crystal	space group	functional	remark	result	measured
LaLuSeS2	Pnma	DFT (r2SCAN)	-	heat of formation -2.39 eV/atom	-
Cd₂HgF₆	Immm	r²SCAN+rVV10	-	V/N 13.3 Å^3/atom	-
(0001) SnIn₂Rh₂ surface	P3m1	RPBE	-	Ead of C using RPBE 3.82 eV; CH₃ adsorption energy using the revised PBE functional of Hammer, Hansen and Nørskov 1.04 eV; C adsorption energy minus CH₃ adsorption energy (RPBE) 2.78 eV	-
Nb4NiSn2Si	I4/mcm	DFT (r2SCAN)	-	crystallographic density Dx 8.42 g/cm³; energy above the convex hull of competing phases 20 meV atom⁻¹; energy of cohesion 5.60 eV/atom; total density of states (TDOS) at EF 0.40 per eV per atom	-
ZrTe2Se	P21/m	rev-vdW-DF2	-	V/N 27.5 Å^3/atom	-
VZrAs	I4/mmm	r²SCAN+rVV10	-	V/N 16.5 Å^3/atom	-
PrNiAs2	P21/m	DFT (PBEsol)	-	V/N 19.2 Å^3/atom	-
NV (q = −1) in diamond	-	VASP (PBE)	-	fine-structure parameter D 2973 MHz; rhombic zero-field splitting 0.474 MHz; a_iso(¹³C) at C1 95.8 MHz; ¹³C dipolar hyperfine coupling b at C1 26.5 MHz	-
Pd Σ11(113) GB with Ge solute	-	DFT (PBE)	-	grain boundary formation energy 0.227 J/m2; ΔE_seg -0.204 eV per solute; segregation energy of the least favorably bound solute -0.204 eV; excess volume per GB area ΔV/A 0.516 Å	-
GaSb, doped with 10^17.5 cm⁻³ Zn, grown at 425 °C with anion share 0	-	VASP (PBEsol)	in holes, at the solubility limit	common logarithm of the doping limit per cubic centimetre 20.32	-
Si: the Si(001) surface with 1 O, 1 Si and 1 H added, structure 2b08fc	-	DFT (r2SCAN)	-	ΔE vs. initial structure -2.20 eV	-
(110) PtBaSi₃ surface	I4mm	DFT (r2SCAN)	-	E_vac − EF 3.43 eV	-
PtAg₂F₆	P-3	a learned potential, on slabs that it relaxed and DFT didn't	-	area-weighted surface energy of the Wulff shape (MLIP-relaxed slabs, no DFT relaxation) 0.29 J/m2; relative area of the predominant {hkl} family on the equilibrium crystal shape (ECS), from MLIP-optimized slabs without DFT reoptimization 36 %; Wulff shape flatness (MLIP-relaxed slabs, no DFT relaxation) 1.59; elongation of the Wulff polyhedron based on surface slabs relaxed by a machine-learned force field instead of DFT 1; Wulff particle sphericity Ψ (surface slabs relaxed by a machine-learning force field, not DFT) 0.90	-
CCH|Si1Ge2Si1|H at +0.5% strain with 16×10¹² electrons per cm²	-	our DFT code (LDA, charged gate)	-	gate bias (VG) 3.40 V; t_CET 1.95 nm	-
sodium hydride (NaH)	P6₃/mmc	DFT (r2SCAN)	-	crystallographic density Dx 1.43 g/cm³; energy above the convex hull of competing phases 45 meV atom⁻¹; energy of cohesion 1.95 eV/atom	NaH (Fm-3m): density 1.36 g/cm³ (298 K), cohesive energy 91.8 kcal/mol (298 K)
indium antimonate (InSbO₄)	I4₁md	r²SCAN+rVV10	-	V/N 12.2 Å^3/atom	-
BaK₂Te₂	Pnma	r²SCAN+rVV10	-	heat of formation -1.49 eV/atom	-
lead molybdenum sulfide (PbMo₆S₈)	R-3	DFT (r2SCAN)	-	crystallographic density Dx 5.99 g/cm³; energy above the convex hull of competing phases -14 meV atom⁻¹; energy of cohesion 4.81 eV/atom; total density of states (TDOS) at EF 0.54 per eV per atom	density 6.18 g/cm³ (Chevrel)
Al₄Ni₃Co₂	P-31m	DFT (r2SCAN)	-	V/N 11.7 Å^3/atom	-
palmierite-type strontium orthophosphate	-	a calculation of Ce³⁺'s light (PBEsol ΔSCF and a learned potential's force constants)	-	spectral width of each of the two Ce³⁺ luminescence bands at T = 300 K 274 meV	-
half-Heusler LiMgBi	F-43m	r²SCAN+rVV10	-	magnetic moment per atom 0.00 μB/atom	-
Ba5Pd2H3	C2/m	DFT (r2SCAN)	-	V/N 29.5 Å^3/atom	-
SnLi₂S₃	Imm2	an optimally tuned hybrid (PBE-based, with a spin-orbit correction)	-	theoretical energy difference ΔEg between the smallest direct and fundamental band gaps using the optimally tuned (OT) hybrid 0.05 eV	-
GaN: the GaN(10−10) surface with 2 N and 4 H added, structure 67f3a2	-	our DFT code (PBEsol)	-	ΔE vs. initial structure -6.32 eV	-
Hg₃PbNa₂Cl₁₂	P2/m	HSE06+D3	-	theoretical energy band gap 2.56 eV	-
Pd₄Zr₃	R-3	DFT (r2SCAN)	-	V/N 18.1 Å^3/atom	-
VMgBiO₅	P2₁/c	DD-r²SCANH with spin-orbit coupling	-	theoretical energy band gap 5.18 eV	-
AuSr	Cmcm	DFT (PBE)	-	crystallographic density Dx 7.83 g/cm³; energy of cohesion 3.11 eV/atom; total density of states (TDOS) at EF 0.64 per eV per atom	-
Mo₄BaP₄	Cmmm	DFT (PBE)	-	heat of formation -0.49 eV/atom	-
In₂PAs strained by +0.45% and capped with Al₄AsSb₃, anion layer first	-	our DFT code (r²SCAN)	positive if it keeps its carrier in the second material	VBO -0.296 eV; CBM offset 0.796 eV	-
Os₂Er	Fd-3m	DFT (r2SCAN)	4f levels left out	theoretical energy band gap 0.00 eV	-
ThPbF₈	P-1	r²SCAN+rVV10	-	magnetic moment per atom 0.00 μB/atom	-